Computed values

The (31̄2̄1) face of Mn₄Co₃ (R3̄) was studied in r²SCAN, where its surface energy equals 2.46 J/m².
B (Pnnm) was studied in HSE06, without spin-orbit coupling, where its calculated bandgap of the PV cell absorber equals 2.21 eV. Measurements on it find a band gap of 2.1 eV (near-infrared and optical absorption edge).
Zr₂Ni₂Sn (P4/mbm) was studied in r²SCAN, where its ρ_calc equals 8.14 g/cm3, its E_hull (compound itself excluded from the hull) equals 46 meV per atom, its cohesive energy E_c equals 5.38 eV per atom and its electronic density of states at the Fermi level N(E_F) equals 0.46 per eV per atom.
AgMg₂F₅ (Cmcm) was studied in derived from DFT (r2SCAN), where its band gap of the r2SCAN starting point for G0W0 equals 2.82 eV.
NaAu₃O₄ (Pm3̄n) was studied in r²SCAN, where its V/N equals 13.0 Å³ per atom.
TiV2O7 (Pa-3) was studied in HSE, where its V/N equals 15.6 Å³ per atom.
ScTiO (P4/nmm) was studied in r²SCAN, where its V/N equals 13.3 Å³ per atom.
Within PBEsol+DMFT at 600 K with a fixed double counting, Hf2Mo2C3 (C2/m) is found to have a share of the density of states projected onto magnetic ions at the poorer gap edge in dynamical mean-field theory (0 if there is no gap or a wide band sets it) of 0.00 %.
Within r²SCAN, Fe3Ir (P-6m2) is found to have a maximum local magnetic moment of 3.08 Bohr magnetons, a saturation magnetic polarisation J_s of 0.00 T, a Fermi-level spin polarization magnitude of 0.00 % and a min(E_non-FM) − E_FM of -77 meV per magnetic atom.
Ti3CrGaGe3 (P-31m) was studied in r²SCAN, where its maximum local magnetic moment equals 2.37 Bohr magnetons, its saturation magnetic polarisation J_s equals 0.00 T, its Fermi-level spin polarization magnitude equals 0.00 % and its min(E_non-FM) − E_FM equals -24 meV per magnetic atom.
Within r2SCAN+rVV10, SeS₇ (C2/c) is found to have a formation energy of 0.01 eV per atom.
TiNb₃O₆ (R3̄) was studied in r²SCAN, where its formation energy equals -2.80 eV per atom.
Within r²SCAN, the (0 2 3) face of Sc₃Ni₃Ga (Cmcm) (spin polarization neglected) is found to have a surface energy of 1.71 J/m².
Within r²SCAN, TiPd3Pt4 (I4/mmm) is found to have a net spin moment of 0.00 Bohr magnetons per atom.
LiVP₂Se₆ (C2) (bands: r2scan, kelvin: 600) was studied in r2SCAN+DMFT on the frontier bands at 600 K, paramagnetic, where its long-lived local moment along one axis from paramagnetic DMFT on the frontier bands equals 2 Bohr magnetons.
YAlCO (P6₃mc) was studied in r²SCAN, where its V/N equals 13.4 Å³ per atom.
Within r²SCAN, ZB InAs (type: rock salt) is found to have an E(NaCl-type) − E(this structure) of 241 meV per atom.
Ag2Ga2TeS3 (C2) was studied in AMSET (on r2SCAN's bands), where its μ_n in the cell equals 328.4 cm² V⁻¹ s⁻¹ and its hole mobility μ_p in the solar cell equals 31.4 cm² V⁻¹ s⁻¹.
The (0 2 3) face of V₂Cr₂C₃ (Cmcm) was studied in r²SCAN, where its WF equals 4.09 eV.
Within HSE, In3VO6 (R-3) is found to have a V/N of 12.3 Å³ per atom.
MnAl₂Si (P4₂/mnm) was studied in r²SCAN, where its net spin moment equals 0.00 Bohr magnetons per atom.
Within GGA-PBEsol, Ca5Sb3 (P63/mcm) is found to have a bulk modulus K of 40 GPa.
The (011̄1) face of Ir₃Si₂ (P3̄m1) was studied in r²SCAN, where its surface energy equals 2.15 J/m².
Within r2SCAN+DMFT at 600 K, paramagnetic, mcconnellite (CuCrO₂) is found to have a largest dynamically screened local magnetic moment along a single axis in the paramagnetic phase (DMFT) of 2.90 Bohr magnetons.